DFT results

Within SevenNet-0 (machine-learned potential), orthorhombic ScGdO3 (space group Pnma) (-1.5% equibiaxial strain in (001), other strain components zero) is found to have an E(ε) − E(0) of 6.705 meV atom⁻¹ and a half-trace of the in-plane stress tensor (compression negative) of -5.762 GPa.

cubic FePd3 (space group Fm-3m) was studied in MEAM (force field) (remark: without LO-TO splitting), where its maximum zone-center phonon frequency (no LO-TO splitting) equals 256 1/cm.

Within r2SCAN, monoclinic PbSi3C4 (space group Cm) is found to have a direction-averaged hole mass m_h (harmonic mean) of 0.615 m_0.

CuPt-ordered In2PAs (space group R3m) (+1% [0001] uniaxial strain) was studied in HSE03, where its calculated E_gap equals 0.62 eV.

Sn2SeTe (space group R-3m) was studied in PBE, where its E_f equals -0.36 eV per atom.

Within PBEsol, gamma′-Co3Nb (at 7.5 gigapascals) is found to have a bulk modulus K of 300 GPa.

Within PBE, rhombohedral ZnHgSeTe (space group R3m) (remark: without LO-TO splitting) is found to have a maximum zone-center phonon frequency (no LO-TO splitting) of 193 1/cm.

Within r2SCAN, hexagonal ZnMg2O3 (space group P-6m2) (+1% equibiaxial strain in (0001), other strain components zero) is found to have a direction-averaged hole mass m_h (harmonic mean) of 1.864 m_0, an E(ε) − E(0) of 2.146 meV atom⁻¹ and a half-trace of the in-plane stress tensor (compression negative) of 3.189 GPa.

Within r2SCAN+rVV10, orthorhombic WTiHf2O8 (space group Pmmm) is found to have an electronic density of states near the Fermi level (within about 0.4 eV) of 0.352 states/eV per atom and a largest atomic spin magnetic moment of 0.000 Bohr magnetons.

Within PET-OMat-S (machine-learned potential), monoclinic Cd6S3Se2Te (space group Cm) (-0.5% [100] uniaxial strain) is found to have a volume of 28.9 Å3/atom.

monoclinic GeSiO4 (space group P2/c) (ε_biax = -1% in the (001) plane) was studied in PBE, where its electron effective mass equals 0.32 m_0.

Within PBEsol, Cu3Mn (space group Pmmm) (+3% biaxial strain in the (001) plane) is found to have a net magnetic moment μ of 0.00 μ_B/atom.

Measurements on TiHfO4 (orthorhombic, Pbcn) find an optical gap of 3.42 eV (film, annealed, indirect allowed transition, XPS Hf:Ti 0.38:0.62, optical absorption). tetragonal TiHfO4 (space group P-4m2) (same cell size and shape as HfZrO4) was studied in PBE, where its calculated E_gap equals 2.02 eV.

orthorhombic Hf2ScKO6 (space group Amm2) (at 2.5 gigapascals) was studied in r2SCAN (remark: doubtful), where its electron effective mass equals 2.68 m_0.

Within PBEsol, monoclinic AlGa2N3 (space group Cm) is found to have an E_f of -0.92 eV per atom.

hexagonal V3Mn3YGe6 (space group P6mm) was studied in PBEsol, where its net magnetic moment μ equals 0.44 μ_B/atom.

Within optB88-vdW, a two-dimensional (2D) nanosheet of NbSe2 (in-plane uniaxial ε = +1%, ⊥ shortest lattice translation) (remark: without LO-TO splitting) is found to have a maximum zone-center phonon frequency (no LO-TO splitting) of 282 1/cm.

Within PBE, rhombohedral GeTe (ε_biax = -0.8% in the (0001) plane) is found to have a frequency of the lowest Γ-point optical mode (negative values denote imaginary frequencies) of 98.14 1/cm.

cubic ZnMn5O8 (space group F-43m) was studied in vdW-DF-C09, where its electronic density of states near the Fermi level (within about 0.4 eV) equals 0.608 states/eV per atom, its spin polarization around the Fermi energy equals -63.71 % and its largest atomic spin magnetic moment equals 4.103 Bohr magnetons.

Within PBE, trigonal CrTiSe2 (space group P-3m1) is found to have an electronic density of states near the Fermi level (within about 0.2 eV) of 0.630 states/eV per atom, an average v_F of 2.633 10⁵ m/s, a spin polarization around the Fermi energy of -2.71 % and a largest atomic spin magnetic moment of 3.439 Bohr magnetons.

Within PBEsol, orthorhombic Ti2W2Si3Ge (space group Pmm2) (ε_biax = -2% in the (010) plane) is found to have a longest Ti–neighbour distance in the first coordination sphere of 2.980 Å and a strain perpendicular to the (010) plane of 1.495 %.

In the lab, unstrained TiO2 (anatase, I41/amd) shows a hole mass of 0.8 m_e (298 K). rutile TiO2 (space group P42/mnm) (ε_biax = -1.5% in the (001) plane) was studied in PBEsol, where its direction-averaged hole mass m_h (harmonic mean) equals 2.297 m_0.

Within HSE06, Sc2AlN3 (space group P-3m1) is found to have a calculated minimum direct band gap of 2.461 eV.

Measurements on Sn6Mn6Hf (P6/mmm) find an ordered moment of 2.18 μB (powder, for Mn, 2 K, neutron diffraction). hexagonal Sn6Mn6Hf (space group P6/mmm) (FM state) was studied in MS2, where its electronic density of states near the Fermi level (within about 0.4 eV) equals 0.458 states/eV per atom, its spin polarization around the Fermi energy equals -18.13 % and its largest atomic spin magnetic moment equals 2.465 Bohr magnetons.